Simulation summary

Calculations on hexagonal Cs2KCd3As3 (P63/mcm) with r2SCAN+rVV10 yield a volume of 32.9 Å³/atom. With r2SCAN, we obtain for monoclinic Mn3FeO7(OH) (Pm) a volume of 8.8 Å³/atom. Calculations on cubic Pd3Bi2S2 (I213) with r2SCAN yield a volume of 21.1 Å³/atom. With r2SCAN, we obtain for TmMnGe (Pnma) a volume of 19.1 Å³/atom. In the lab, it shows a volume of 18.95 Å³/atom (diffraction).